With GGA-PBEsol, we obtain for orthorhombic In<sub>3</sub>SbP<sub>2</sub>As<sub>2</sub> (space group Amm2, No. 38) a density of electronic states g(E) within roughly 0.2 eV on either side of the Fermi level of 0.280 states/eV per atom. Calculations on tetragonal AlGa<sub>2</sub>PAs<sub>2</sub> (space group I-4m2, No. 119) with AM05 yield a computed band gap E<sub>g</sub> of 1.31 eV. With EAM (force field), we obtain for CoPt (space group Pmma) (remark: not the ground state) a θ<sub>D</sub> from the mean sound velocity of 255.2 K. Calculations on tetragonal MgPdAu<sub>6</sub> (space group I4/mmm, No. 139) with EAM (force field) yield a Voigt–Reuss–Hill shear modulus of 28.15 GPa, an E<sub>VRH</sub> of 79.34 GPa, an elastic stiffness constant C<sub>11</sub> of 162.9 GPa, an elastic stiffness constant C<sub>12</sub> of 136.1 GPa, an elastic stiffness constant C<sub>13</sub> of 136.4 GPa and an elastic stiffness constant C<sub>33</sub> of 166.8 GPa. With r2SCAN+SOC, we obtain for rhombohedral Zn<sub>7</sub>STe<sub>6</sub> (space group R-3m, No. 166) a computed band gap E<sub>g</sub> of 0.00 eV. With GGA-PBEsol, we obtain for monoclinic Rb<sub>4</sub>HClBr<sub>2</sub> (space group P2/m, No. 10) (remark: doubtful) a m<sub>h</sub>* (harmonic average over directions) of 4.029 m_e. With r²SCAN, we obtain for monoclinic AgP<sub>2</sub> (space group P2<sub>1</sub>/c, No. 14) (biaxially strained by +2% in the (100) plane) a volume per atom of 19.4 Å3/atom. In experiments on unstrained AgP2 (P21/c), the volume is 18.76 Å³/atom (diffraction). Calculations on tetragonal Zr<sub>3</sub>ScAg<sub>4</sub> (space group I4mm, No. 107) with OFR2 yield a density of electronic states g(E) within roughly 0.2 eV on either side of the Fermi level of 0.625 states/eV per atom. With GGA-PBEsol, we obtain for orthorhombic Ba<sub>2</sub>Ir<sub>2</sub>RhAuB<sub>4</sub> (space group C222, No. 21) a density of electronic states g(E) within roughly 0.2 eV on either side of the Fermi level of 0.349 states/eV per atom. With PBEsol+U, we obtain for tetragonal TbSBr (space group P4/nmm, No. 129) a m<sub>h</sub>* (harmonic average over directions) of 0.539 m_e, an elastic stiffness constant C<sub>11</sub> of 97.49 GPa, an elastic stiffness constant C<sub>12</sub> of 58.77 GPa, an elastic stiffness constant C<sub>13</sub> of 45.25 GPa, an elastic stiffness constant C<sub>33</sub> of 157.9 GPa and an elastic stiffness constant C<sub>44</sub> of -21.54 GPa. With HSE, we obtain for rhombohedral In<sub>5</sub>N<sub>4</sub>Sb (space group R3m, No. 160) a ΔE<sub>f</sub> of 0.16 eV atom⁻¹. Calculations on orthorhombic Cs<sub>3</sub>BrCl<sub>2</sub> (space group Cmcm, No. 63) with r²SCAN yield an average distance from Br to its 6 nearest neighbors of 3.613 Å.